According to SevenNet-l3i5 (machine-learned potential), LaTiAgN (space group Cmcm) has a lowest optical phonon at the zone centre (negative if imaginary) of 15.31 cm⁻¹.
At the hybrid DFT (HSE06) level, tetragonal Ru-Co-Pt-Al compound Ru₂Co₃PtAl₆ (space group No. 123) shows a net moment of 0.25 μB/atom.
At the MACE-MPA-0 (machine-learned potential) level, cubic beryllium iron germanide (Be₄FeGe) (space group No. 216) shows a longitudinal speed of sound in a polycrystal of 7.996 km/s, a transverse speed of sound in a polycrystal of 4.387 km/s and an elastic Debye temperature of 704.4 K.
According to GW (G0W0@PBEsol), rhombohedral PbMg₄SSe₄ (space group No. 160) has a calculated smallest direct gap of 2.659 eV.
At the SOGGA11 level, tetragonal Ru-Co-Ni-Zn compound Ru₂Co₁₁NiZn₂ (space group No. 139) (under biaxial strain of -1% in the (001) plane) shows a density of states within about 0.4 eV of the Fermi level of 1.643 states/eV per atom, a spin polarisation near the Fermi level of -21.11 % and a largest spin moment on one atom of 1.245 μB.
According to DFT-PBEsol, CdSnBe2Te4 (space group C2) has a lowest optical phonon at the zone centre (negative if imaginary) of 30.05 cm⁻¹, an onset of strong absorption (10 per μm) of 1.508 eV, a reflectance at 589 nm of 38.89 %, a refractive index at 589 nm of 3.768, an extinction coefficient at 589 nm of 1.389 and a refractive index at 193 nm of 1.199.
At the MS-PBEl level, hexagonal Sc-Ru-Ir-In compound Sc₃RuIr₂In₃ (space group No. 189) (remark: doubtful) shows a density of states within about 0.2 eV of the Fermi level of 0.806 states/eV per atom.
At the DD-r2SCANH level, orthorhombic Cs₂PdF₃Cl (space group No. 38) shows a calculated band gap of 6.62 eV.
Measurements on unstrained CaMoO4 (I41/a) find a band gap of 4.76 eV (single crystal, optical absorption edge). At the HSEsol level, scheelite-type calcium molybdate (space group No. 88) (under biaxial strain of -0.8% in the (100) plane) shows a calculated smallest direct gap of 4.963 eV.
According to DFT-PBEsol, monoclinic Cr-Al compound Cr₈Al (space group No. 12) (remark: doubtful: it relaxed to a cell whose proportions differ from the given one's by over 8%) has a density of states within about 0.2 eV of the Fermi level of 0.726 states/eV per atom.
According to hybrid DFT (HSE06), trigonal Pb₅ZnSTe₅ (space group No. 156) has a mean electron mass of 0.44 m_e.
According to SCAN+rVV10, hexagonal ordered GaTe₀.₅Se₀.₅ (space group No. 187) has a mean electron mass of 0.15 m_e.
According to vdW-DF3-opt2, rhombohedral calcium nickel tin carbide (Ca₂Ni₆SnC) (space group No. 166) (remark: doubtful: the average over energy may be far from the value at the Fermi level itself, and can even change the other way) has a density of states within about 0.2 eV of the Fermi level of 0.532 states/eV per atom.
According to DFT (LDA), Sr3Zn (space group P4/mmm) (+1% biaxial strain in the (001) plane) has a density of states within about 0.2 eV of the Fermi level of 0.743 states/eV per atom, a mean Fermi velocity of 4.083 10⁵ m/s, an energy relative to the unstrained cell of 0.769 meV/atom and a mean in-plane stress, positive in tension of 0.432 GPa.
At the DFT-PBEsol level, LaGd3Cd12 (space group P-6m2) shows a volume of 23.4 Å³/atom.
According to PET-OMAD-S (machine-learned potential), orthorhombic Ti-Ga compound Ti₃Ga₄ (space group No. 71) (uniaxially strained by +2% along [100]) has a volume of 15.6 Å³/atom.
At the DFT (r2SCAN) level, monoclinic ordered Na₂AgI₂.₅Cl₀.₅ (space group No. 12) shows a mean electron mass of 0.29 m_e.
At the r2SCAN+rVV10 level, trigonal Zr₂SnS₃Se₃ (space group No. 156) shows a hole mass (harmonic mean over directions) of 0.289 m_e.
At the MACE-MPA-0 (machine-learned potential) level, trigonal titanium rhenium selenide (Ti₃ReSe₈) (space group No. 164) (remark: doubtful: it includes the strain energy of another functional's geometry) shows an energy of formation of -0.82 eV/atom.
At the rVV10 level, 1T-Sc₂CCl₂ shows a mean electron mass of 0.56 m_e.
At the HSE06+D3 level, triclinic C₄H₂₀Cl₆Ir₂O₆ (space group No. 2) (uniaxially strained by +1.5% along [100]) shows a calculated band gap of 3.75 eV.
At the GAM level, tetragonal TiCuSiP (space group No. 129) shows a shear modulus (Hill average) of 127.0 GPa, a Young's modulus (Hill average) of 302.2 GPa, an elastic constant C11 of 299.5 GPa, an elastic constant C12 of 171.0 GPa, an elastic constant C13 of 79.71 GPa and an elastic constant C33 of 237.4 GPa.
At the rMS-RPBEl level, monoclinic Bi₂Te₃O₁₀ (space group No. 15) (remark: doubtful: it includes the strain energy of another functional's geometry) shows an energy of formation of -0.88 eV/atom.
At the r2SCAN-L level, Nb3Pb2 (space group P4/mbm) shows a density of states within about 0.2 eV of the Fermi level of 0.744 states/eV per atom.
At the DFT (r2SCAN) level, Ca2RuO4 (space group Cmce) (at 4 GPa) shows a net moment of 0.29 μB/atom.
According to DFT-PBEsol, monoclinic sodium titanium selenide (NaTiSe₂) (space group No. 15) (remark: doubtful: it relaxed to a cell whose proportions differ from the given one's by over 8%) has a largest spin moment on one atom of 0.844 μB.
According to DFT (LDA), tetragonal AuIn₅S₄Se₄ (space group No. 111) (remark: doubtful: it includes the strain energy of another functional's geometry) has an energy of formation of -0.47 eV/atom.
According to HSE06+D3, rhombohedral LaFCl₂ (space group No. 160) (uniaxially strained by +1.5% along [11̄00]) has a volume of 24.7 Å³/atom.
According to hybrid DFT (HSE06), SrS3 (space group Aea2) (-1.2% biaxial strain in the (001) plane) has a volume of 25.2 Å³/atom.
At the PET-OMAD-S (machine-learned potential) level, hexagonal YScCTe (space group No. 186) (in the YScCSe lattice) shows an elastic constant C44 of 117.3 GPa, a Poisson's ratio (Hill average) of 0.247, a longitudinal speed of sound in a polycrystal of 6.302 km/s, a transverse speed of sound in a polycrystal of 3.653 km/s and an elastic Debye temperature of 462.8 K.
At the DFT-PBEsol level, monoclinic Co₂Ni₂In₂BiSb (space group No. 6) shows an energy of formation of -0.03 eV/atom.
At the DFT-PBEsol level, rhombohedral strontium tin zirconium oxide (SrSnZr₂O₆) (space group No. 146) shows a volume of 15.4 Å³/atom.